AgCdGaTe3 [Cm] | WC | calculated Eg 0.00 eV
(101) Ca3Ga2O6 surface [I4/mmm, No. 139], 7.4 Å film | HSE12 | calculated Eg 4.01 eV
ordered GeS0.5Te0.5, 2D slab | DFT-r2SCAN | calculated Eg 0.76 eV
(100) ordered Ga0.8Al0.2Sb surface [I-4, No. 82], 14.5 Å film | DFT-HSE06 | calculated Eg 1.07 eV; vs expt.: Ga0.8Al0.2Sb (alloy, F-43m): band gap = 0.94 eV (300 K, cast ingot, p-type 8.6e17 to 2.8e18 cm-3, optical)
cubic SrSnO3 [Pm-3m] | DFT-r2SCAN | calculated Eg 2.15 eV; vs expt.: SrSnO3 (Pnma): band gap = 3.9 eV (powder, 295 K, UV-Vis-NIR reflectance)
(110) Nb4Mo3Cr surface [P4/mmm, No. 123], 9.0 Å film | DFT-HSE06 | calculated Eg 0.00 eV
(010) Pd4Cu3In2 surface [C2/m, No. 12], 8.1 Å film | DFT-HSE06 | calculated Eg 0.00 eV
H2Cd2O3 [P-3m1, No. 164], 2D slab, 2 layers | GW (G₀W₀@PBE) | calculated Eg 2.19 eV
(10-10) Hf2As surface [P-62m, No. 189], 6.2 Å film | DFT-PBEsol | calculated Eg 0.00 eV
Al6P5Sb [C2, No. 5] | DFT-HSE06 | calculated Eg 1.76 eV
Nb2TiSe6 [C2/m, No. 12], 2D slab, 2 layers | r2SCAN+D3(BJ) | calculated Eg 0.00 eV
(100) Pb4CdS5 surface [Immm, No. 71], 8.2 Å film | HSE12s | calculated Eg 2.06 eV
SrLuF5 [C2/c, No. 15] | DFT-r2SCAN | calculated Eg 7.54 eV
Ti4SiBi2, (101) thin film, about 9 Å thick (on the ordered crystal's own axes) | DFT-PBEsol | calculated Eg 0.00 eV
(11-20) LiLuSTe surface [P3m1, No. 156], 8.2 Å film | DFT-r2SCAN | calculated Eg 2.67 eV
Y2Pt2In [P4/mbm], (100) surface, 15.4 Å film | DFT-HSE06 | calculated Eg 0.00 eV
Ti2NbRu3, (110) film, about 9 Å thick ({110} on the underlying cubic axes), with Al for the outermost Ru | HISS | calculated Eg 0.00 eV
BaTa2O6 [P-31m, No. 162] | DFT-HSE06 | calculated Eg 5.96 eV; vs expt.: BaTa2O6 (orthorhombic): band gap = 4.1 eV
Ta2RuNi5 [Cmmm, No. 65] | DFT-PBEsol | calculated Eg 0.00 eV
(001) TaVSi surface [Pnma, No. 62], 3.9 Å film | DFT (LDA) | calculated Eg 0.00 eV
MgAg2GeTe4 [I-42m], (100) surface, 12.7 Å film | DFT-HSE06 | calculated Eg 0.96 eV
(11-20) Cs5CuBi2 surface [R-3m, No. 166], 16.1 Å film | DFT-r2SCAN | calculated Eg 0.39 eV
(100) CaO3 surface [Aea2, No. 41], 11.3 Å film | DFT-HSE06 | calculated Eg 4.57 eV
Mn2Zn5, (001) thin film, about 10 Å thick ({11-23} on the underlying hexagonal axes), with Fe for the outermost Mn | DFT-HSE06 | calculated Eg 0.00 eV
FePt4Pd [P4/mmm], (110) surface, 7.7 Å film | HISS | calculated Eg 0.00 eV
(001) V2Pd3 surface [Cmcm, No. 63], 8.7 Å film | DFT-PBEsol | calculated Eg 0.00 eV
PbAl2ZrO6 [P-3m1], (10-10) surface, 6.0 Å film | DFT-HSE06 | calculated Eg 3.29 eV
Cs2PdTeO6 [P-3m1], (11-20) surface, 6.4 Å film | DFT-HSE06 | calculated Eg 3.85 eV
(110) Sn5Te6 surface [C2/m, No. 12], 12.4 Å film | DFT-HSE06 | calculated Eg 0.00 eV
Tl2CSe2S [Cc] | DFT-HSE06 | calculated Eg 2.20 eV
(10-10) Sc3RhNi2Sn3 surface [P-62m, No. 189], 12.6 Å film | r2SCAN+rVV10 | calculated Eg 0.00 eV
AgTl2VCl6, (10-10) film, about 12 Å thick (on the ordered crystal's own axes), with Br for the outermost Cl | DFT-PBEsol | calculated Eg 0.00 eV